DFT results

Ba2In7Al [C222], Pb substituting for In (site 1 of 5), 1 in 21 by BLYP -> near-Fermi-level density of states (DOS, window half-width ≈ 0.4 eV) 0.329 states/eV per atom
trigonal IrSn intermetallic [P-3m1] by optB88-vdW -> near-Fermi-level density of states (DOS, window half-width ≈ 0.4 eV) 0.427 states/eV per atom
cubic FePd7 intermetallic [Fm-3m], neutral Pd vacancy defect (v_Pd) (next to 2 Fe and 10 Pd), 32-atom cell by DFT-r2SCAN -> near-Fermi-level density of states (DOS, window half-width ≈ 0.4 eV) 0.981 states/eV per atom, spin polarization ratio near the Fermi energy -47.74 %, total spin moment ms of the cell 24.09 μB, maximum local spin moment 3.648 μB
trigonal silicon carbide [P3m1] by r2SCAN-L -> calculated maximum gap around the Fermi energy 2.039 eV, calculated HOMO-LUMO gap 2.039 eV [lab value: SiC (α, P63mc): band gap = 2.9 eV (indirect, approximate)]
Zr6VNiO2 [Amm2] by DFT-r2SCAN -> near-Fermi-level density of states (DOS, window half-width ≈ 0.4 eV) 0.662 states/eV per atom, spin polarization ratio near the Fermi energy -13.93 %, maximum local spin moment 1.698 μB, mixing enthalpy with respect to Cmcm Zr3NiO and Cmcm Zr3VO 8.346 meV/atom
tetragonal titanium tantalum copper germanide TiTaCu2Ge4 [P4mm], neutral Ta-on-Cu antisite defect (Ta_Cu), 32-atom cell by DFT-PBEsol -> near-Fermi-level density of states (DOS, window half-width ≈ 0.4 eV) 0.329 states/eV per atom
hexagonal silver antimonide Ag3Sb [P6_3/mmc] by MACE-MPA-0 (machine-learned potential) -> cell volume per atom 20 Å^3/atom [lab value: Ag3Sb (Pmm2): volume = 18.69 Å³/atom (diffraction)]
trigonal In3Ga5TeSe7 [P3m1], neutral Ga vacancy defect (v_Ga) (site 1 of 5), 48-atom cell by r2SCAN+D3(BJ) -> average nearest-neighbor outward relaxation at the defect site -0.045 Å, displacement d_max of the most displaced host atom 0.473 Å
NbS2Br2, Te substituting for Br in a sheet, 1 in 12 by DFT-r2SCAN (remark: doubtful) -> electron affinity 5.0 eV
langasite-type Ba3Ga3Si2NbO14, La substitutional on Ba (La_Ba), 1 in 6 by DFT-HSE06 -> calculated maximum gap around the Fermi energy 5.015 eV, calculated HOMO-LUMO gap 0.000 eV
trigonal tantalum molybdenum carbide Ta3MoC2 [P3m1], neutral Mo vacancy defect (v_Mo), 24-atom cell by DFT-PBEsol -> near-Fermi-level density of states (DOS, window half-width ≈ 0.4 eV) 0.412 states/eV per atom
cubic strontium calcium oxide SrCa3O4 [Pm-3m], Lu substitutional on Sr (Lu_Sr), 1 in 4 by MS-PBEl (remark: doubtful: the moment doesn't fit the electron count, so bands are partly filled on this k-mesh) -> total spin moment ms of the cell 0.778 μB, maximum local spin moment 0.035 μB
(010) monoclinic nickel silicide Ni3Si4 surface [C2/m], 7.2 Å film by DFT-r2SCAN -> average nearest-neighbour interatomic distance 2.282 Å, distance between the top and bottom atomic planes of the slab 5.441 Å, shortest interatomic contact 2.272 Å
cubic manganese carbide Mn23C6 [Fm-3m], Ge substitutional on C (Ge_C), 1 in 6 by DFT-r2SCAN (remark: doubtful) -> near-Fermi-level density of states (DOS, window half-width ≈ 0.4 eV) 0.752 states/eV per atom, spin polarization ratio near the Fermi energy -7.16 %, total spin moment ms of the cell 12.37 μB, maximum local spin moment 3.162 μB
TiIrSi [Pnma], neutral Si vacancy, 24-atom cell by DFT (LDA) (remark: doubtful: the average over energy may be far from the value at the Fermi level itself, and can even change the other way) -> near-Fermi-level density of states (DOS, window half-width ≈ 0.4 eV) 0.659 states/eV per atom
(110) tetragonal barium strontium telluride BaSrTe2 surface [P4/mmm], 13.6 Å film by DFT (LDA) -> electron affinity 2.9 eV
Sc4Zn3Al [R-3m], neutral Zn-on-Sc antisite (8-fold site), 32-atom cell by vdW-DF-C09 -> near-Fermi-level density of states (DOS, window half-width ≈ 0.4 eV) 0.744 states/eV per atom
(010) orthorhombic NaSr3Sb2H surface [Immm], 12.2 Å film by DFT-r2SCAN -> electron affinity 2.2 eV
hexagonal Sc3Ru3BP2 [P-62m], Cu substitutional on Ru (Cu_Ru), 16.7% Cu by r2SCAN+SOC -> near-Fermi-level density of states (DOS, window half-width ≈ 0.4 eV) 0.327 states/eV per atom
AgBiSnS4 [Imma] by DFT-HSE06 -> calculated maximum gap around the Fermi energy 0.842 eV, calculated HOMO-LUMO gap 0.842 eV
La3Pt4 [R-3], Pd substituting for Pt (site 2 of 3), 1 in 16 by DFT (LDA) -> near-Fermi-level density of states (DOS, window half-width ≈ 0.4 eV) 0.507 states/eV per atom
TiPt4Ni3Si8 [Pm], Ru substituting for Pt (site 2 of 4), 1 in 8 by DFT-r2SCAN -> energy of substitution 0.3 eV
SnGe [P63/mmc], (0001) surface, 21.2 Å film, hydrogen-capped by DFT (LDA) (remark: doubtful) -> electron work function 4.5 eV
tetragonal scandium zirconium titanium phosphide ScZrTi2P2 [I4mm], neutral Ti self-interstitial (Ti_i), 30-atom cell by DFT-r2SCAN -> displacement d_max of the most displaced host atom 0.407 Å
1T-TiS2 [P-3m1], Br substituting for S, 5.56% Br by DFT (LDA) -> calculated HOMO-LUMO gap 0.000 eV
rhombohedral cesium chromium telluride CsCrTe2 [R3m], neutral Cs vacancy defect (v_Cs), 28-atom cell by PBEsol+DMFT -> largest paramagnetic-state d-shell local moment at long times 3.506 μB, max. d-shell μ_inst 3.693 μB
InGa3Sb4 [Pm] by DFT-PBEsol -> calculated HOMO-LUMO gap 0.000 eV
(10-10) hexagonal calcium palladium antimonide Ca2Pd6Sb3 surface [P-62m], 6.6 Å film by DFT-PBEsol -> E_surf 0.9 J m⁻²
rutile stannic oxide by DFT-PBEsol -> cell volume per atom 12 Å^3/atom [lab value: volume = 11.91 Å³/atom (diffraction)]
Ag2Cu5 [I4/mmm], (100) surface, 4.1 Å film by MACE-MPA-0 (machine-learned potential) -> E_surf 1.2 J m⁻²
Sr3Ca2Al5Sn [P-6m2], neutral H interstitial, 33-atom cell by PBEsol+D3(BJ) -> near-Fermi-level density of states (DOS, window half-width ≈ 0.4 eV) 0.453 states/eV per atom
(100) tetragonal calcium palladium gallium germanide CaPdGa2Ge surface [I4mm], 4.1 Å film by DFT (LDA) (remark: doubtful) -> near-Fermi-level density of states (DOS, window half-width ≈ 0.2 eV) 0.451 states/eV per atom